DFT results

Formula & Space group & Method & Volume [Å³/atom] & experiment \\
\hline
Zr$_3$GeO$_8$ & Pmmm & PBEsol & 12.0 & Zr3GeO8 (I-42m): volume = 10.91 Å³/atom (diffraction) \\